Task: estimate the GGA-PBEsol result for SnC7Si4 (P1).
Answer: volume 12.7 Å³ per atom

Q: What does PET-MAD-S 1.6 (machine-learned potential) give for RaMg₂TeS₂ (Immm)?
A: The volume is 27.4 Å³ per atom.

Task: estimate the r²SCAN result for zinc-blende cadmium selenide (+1% [110] uniaxial strain).
Answer: volume 29.0 Å³ per atom
Measurements on unstrained CdSe (P63mc) find a volume of 28.05 Å³/atom (diffraction).

Q: What does GGA-PBEsol give for EuAgSeF (P4/nmm) (+1% uniaxial strain along [110])?
A: The volume is 18.8 Å³ per atom.
As measured, unstrained EuAgSeF (P4/nmm) has a volume of 19.89 Å³/atom (293 K, diffraction).

Q: What does HSE give for Fr2CuAgTiTe4 (C222)?
A: The volume is 36.2 Å³ per atom.

Task: estimate the HSE result for KMgZnBO₃Cl₂ (R3).
Answer: volume 21.4 Å³ per atom

Q: What does GGA-PBEsol give for MnCuGa (P6₃/mmc)?
A: The volume is 12.7 Å³ per atom.

Q: What does MACE-MPA-0 (machine-learned potential) give for Ca2PtGaO6 (R-3)?
A: The volume is 11.8 Å³ per atom.

Task: estimate the GGA-PBEsol result for In₄NAs₂P (P3m1).
Answer: volume 24.1 Å³ per atom

Q: What does LDA give for GaB₂As₂Sb (P3m1)?
A: The volume is 17.5 Å³ per atom.

Task: estimate the r²SCAN result for TiV₂Mo (F4̄3m).
Answer: volume 14.6 Å³ per atom

Task: estimate the r²SCAN result for CoZnSi (P2₁/m).
Answer: volume 13.4 Å³ per atom